{"formula": "rock-salt lutetium nitride", "xc": "HSE06", "theoretical minimum direct energy gap [eV]": 1.65, "experiment": "smallest direct gap 1.6 eV (optical interband edge)"}
{"formula": "Hg₃AsS₄Cl", "sg": "P6₃mc", "case": "structure from r2SCAN relaxation", "xc": "QSGW", "theoretical minimum direct energy gap [eV]": 3.49}
{"formula": "CsCdInTe3", "sg": "C2/c", "xc": "PBE+D3", "theoretical minimum direct energy gap [eV]": 1.32, "experiment": "band gap 1.78 eV (monoclinic)"}
{"formula": "tetragonal CsAuBr₃ perovskite", "xc": "HSE06, corrected for spin-orbit coupling", "theoretical minimum direct energy gap [eV]": 1.55, "experiment": "optical gap 1.6 eV (distorted perovskite, optical reflectivity)"}